Simulation summary

| formula | symmetry | theory | volume [Å³ per atom] | experimental value |
|---|---|---|---|---|
| Bi2S3Sb2Se3 | Cm, monoclinic | r2SCAN+D3(BJ) | 26.5 | - |
| Te5Se | C2 | PBEsol | 30.7 | - |
| hafnium(III) nitride | P63/mmc, hexagonal | PBE | 11.7 | HfN (Fm-3m): volume 11.53 Å³/atom (diffraction) |
| GaAl3As4 | P-3m1 | PBEsol | 18.3 | - |